## ScAlAs2 (space group P4/mmm, no. 123)
PBEsol results
remark: without LO-TO splitting
highest phonon wavenumber at q = 0 (without LO–TO splitting): 268 cm-1

## Ti5Mo2C3N4 (space group Imm2, no. 44), +3% biaxial strain in the (100) plane
vdW-DF-cx results
remark: doubtful: the average over energy may be far from the value at the Fermi level itself, and can even change the other way
DOS within ~0.4 eV of EF: 0.441 states/eV per atom

## ordered In0.5Al0.5P0.5Sb0.5 (space group P3m1, no. 156), -2.4% biaxial strain in the (10-10) plane
r2SCAN results
DOS within ~0.2 eV of EF: 0.032 states/eV per atom
E(ε) − E(0): 12.19 meV per atom
direction-averaged in-plane stress σip (positive for tension): -3.033 GPa

## InBiGaAlSb4 (space group Aem2, no. 39), -3% biaxial strain in the (100) plane
PBEsol results
average volume per atom: 33 A^3/atom

## ScZnInO4 (space group R3m), +4.5% shear strain between [0001] and [11-20]
mBJ results
theoretical minimum vertical band gap: 3.406 eV

## hcp Sc, +1.5% biaxial strain in the (10-10) plane
PBEsol results
lowest zone-centre optic mode frequency (negative when imaginary): 131.3 cm-1

## Mg4S2SeTe (space group Imma), Imma order with 62% unlike pairs
PBEsol results
density ρ: 3.789 g/cc
average distance from each atom to its closest neighbor: 2.673 angstrom
lattice parameter a: 7.697 angstrom
b: 10.88 angstrom
lattice constant c: 7.702 angstrom

## α-Ta2C (space group P-3m1, no. 164), at 20 GPa
PBE results
average volume per atom: 13 A^3/atom
experiment: Ta2C (P-3m1) at ambient pressure: volume 13.77 Å³/atom (293 K, diffraction)

## Mg2SnSe2Te (space group P3m1, no. 156), at 1.5 GPa
PBEsol results
theoretical minimum vertical band gap: 0.995 eV

## BiSbTe3 (space group R3m, no. 160)
HSE03 results
theoretical minimum vertical band gap: 0.315 eV

## RuCuAl4 (space group P4/mmm), +1.5% biaxial strain in the (110) plane
PBEsol results
average volume per atom: 17 A^3/atom

## Li3Sb (space group Fm-3m)
PBE results
remark: without LO-TO splitting
highest phonon wavenumber at q = 0 (without LO–TO splitting): 333 cm-1